First-principles data

r2SCAN+rVV10 predicts that GdBa$_2$CsSe$_4$ (Cmcm) has a maximum local magnetic moment of 7.00 μB, a saturation magnetization of 0.00 T and an energy gain of the FM state over the most stable alternative spin configuration of -1 meV per magnetic atom.
r2SCAN+U gives Sr3MnTiO7 (I4mm) a mass per unit volume of 5.28 g/cm3 and an E$_{hull}$ (compound itself excluded from the hull) of 9 meV/atom.
r2SCAN+rVV10 gives HgW$_2$As (P4/nmm) a ΔH$_f$ of 0.06 eV per atom.
PBE predicts that NiAl (nickel monoaluminide) (P2$_1$3) has a mass per unit volume of 5.75 g/cm3, an E$_{hull}$ (compound itself excluded from the hull) of 24 meV/atom, a cohesive energy of the solid of 4.73 eV per atom and a Fermi-level density of states of 0.32 per eV per atom. Experiment gives NiAl (Pm-3m) a density of 5.86 g/cm³.
HSE06 predicts that MgCdP8 (P-1) has a calculated band-gap energy of 1.02 eV.
r2SCAN gives Sc$_2$CF$_2$ (P$\bar{3}$m1) a magnetic moment per atom of 0.00 μB per atom.
r2SCAN predicts that V$_2$Y$_3$N$_6$ (I4/mmm) has an incompressibility of 191 GPa.
HSE06 predicts that YRbS$_2$ (R3m) has a calculated E$_g$^dir of 4.13 eV, a mass per unit volume of 3.60 g/cm3 and an E$_{hull}$ (compound itself excluded from the hull) of 21 meV/atom.
r2SCAN predicts that KGdF4 (P-6) has a calculated band-gap energy of 6.19 eV.
r2SCAN+rVV10 gives ZnSn2Cl6 (R3) an IR intensity of the strongest mode of 431 km/mol per formula unit, a total integrated infrared absorption intensity per unit volume of 8.03 km/mol per Å³, a fraction of the total IR intensity in the strongest line of 23 % and an ω$_{max}$(Γ) without LO-TO splitting of 271 cm⁻¹.
PBE+D3 predicts that N$_2$S$_3$Cl$_2$ (thiodithiazyl dichloride) (P2$_1$) has an atomic volume of 22.1 A^3/atom.
a study of an altermagnet's splitting in HSE06 (with r2SCAN+rVV10's k-mesh correction) gives VCl$_2$ (vanadium(II) chloride) (Pnnm) (remark: from a coarse k-mesh) an average altermagnetic spin splitting (HSE06) of 0.008 eV.
r2SCANh predicts that CsAs$_3$O$_4$Cl$_2$ (P1) has an atomic volume of 24.8 A^3/atom.
r2SCAN predicts that InPt$_2$Ac$_2$ (C2/c) has an atomic volume of 26.3 A^3/atom.
r2SCAN gives Y3MgH4 (P4/mmm) a mass per unit volume of 3.90 g/cm3, an E$_{hull}$ (compound itself excluded from the hull) of 2 meV/atom, a cohesive energy of the solid of 3.55 eV per atom and a Fermi-level density of states of 0.30 per eV per atom.
r2SCAN gives MnLiRbO$_2$ (I$\bar{4}$m2) a magnetic moment per atom of 0.00 μB per atom.
r2SCAN predicts that CuHf$_2$Sb$_3$ (P$\bar{4}$m2) has a magnetic moment per atom of 0.00 μB per atom.
PBE gives beta-lithium gallate a mass per unit volume of 4.04 g/cm3, an E$_{hull}$ (compound itself excluded from the hull) of -106 meV/atom and a cohesive energy of the solid of 4.64 eV per atom. In experiments on it, the density is 4.19 g/cm³ (orthorhombic, class 2mm).
r2SCAN predicts that Al$_2$Cu$_9$Li$_5$Si$_4$ (Pmm2) has a magnetic moment per atom of 0.00 μB per atom.
r2SCAN predicts that ULa$_2$N$_3$ (Immm) has a maximum local magnetic moment of 1.24 μB, a saturation magnetization of 0.00 T, a Fermi-level spin polarization magnitude of 0.0 % and an energy gain of the FM state over the most stable alternative spin configuration of -12 meV per magnetic atom.
HSE06 predicts that HgBaBr$_2$ (Fm$\bar{3}$m) has a calculated band-gap energy of 3.21 eV.
HSE06 gives Bi$_2$Tl$_2$S (P$\bar{3}$m1) a calculated band-gap energy of 0.00 eV.
the learned potential PET-MAD, at its own relaxed structure and not DFT's gives GaCuPdSc (P4/nmm) a V$_0$ (MLIP-relaxed structure) of 15.75 A^3/atom, an E$_f$ (MLIP energies, MLIP-relaxed geometries) of -0.489 eV per atom and an energy relative to competing phases from a machine-learning potential at its own optimized geometries of 194 meV/atom.
r2SCAN+rVV10 predicts that HfGeTe (P4/nmm) has an atomic volume of 21.1 A^3/atom. Experimentally, it has a volume of 21.22 Å³/atom (diffraction).
r2SCAN gives CoCl$_2$·2H$_2$O (C2/m) a magnetic moment per atom of 0.00 μB per atom.
GW (G0W0 from r2SCAN) predicts that BeY$_2$Ca$_2$N$_4$ (I4/mmm) (start: r²SCAN) has a calculated band-gap energy of 1.81 eV.
HSE06 predicts that GaSiCl$_3$ (P2/m) has a calculated E$_g$^dir of 1.78 eV.
r2SCAN predicts that EuCaSi$_2$N$_4$ (I$\bar{4}$) has an incompressibility of 149 GPa.
HSE06 predicts that YCuTeS (P21/c) has a calculated E$_g$^dir of 1.14 eV.
PBEsol+U+V gives NiCs$_4$O$_5$ (P$\bar{1}$) (element: Ni) an average U value from linear response theory of 9.00 eV, a mean linear-response V (metal–ligand) of 1.26 eV and a PBEsol+U+V d-orbital weight at the VBM of 0.0 %.
PBE gives RhMnGe (Pnma) a maximum local magnetic moment of 3.47 μB, a saturation magnetization of 0.96 T, a Fermi-level spin polarization magnitude of 25 % and an energy gain of the FM state over the most stable alternative spin configuration of 31 meV per magnetic atom.
r2SCAN+rVV10 predicts that HgTlCsSe$_2$ (Pmc2$_1$) has an atomic volume of 33.0 A^3/atom.